Simulation summary

Zr₂Nb₃C₂N₃ (I4mm), ε_biax = +3% in the (100) plane
functional: r2SCAN
average volume per atom: 12.2 A^3/atom

Cu₂CdSnO₄ (P-3m1), ε_biax = +2.4% in the (0001) plane
functional: PET-OMat-S (machine-learned potential)
average volume per atom: 15.6 A^3/atom

Ti₃O₅ (C2/m), ε_biax = -1% in the (100) plane
functional: PBEsol
average volume per atom: 10.6 A^3/atom
measured: unstrained Ti3O5 (C2/m): volume 10.93 Å³/atom (diffraction)

Cu3Au-type Pt₃Zn
functional: PBEsol
average volume per atom: 14.5 A^3/atom
measured: volume 14.75 Å³/atom (diffraction)

HfTiO₄ (P-4m2)
functional: PET-MAD-S 1.6 (machine-learned potential)
average volume per atom: 10.5 A^3/atom

CSi₃O₈ (Fmm2)
functional: PBE
average volume per atom: 15.7 A^3/atom

Sn2GeSi (R3m)
functional: PBE
average volume per atom: 29.2 A^3/atom

NaCoCl3 (Cmcm), +0.8% biaxial strain in the (001) plane
functional: PBEsol
average volume per atom: 19.4 A^3/atom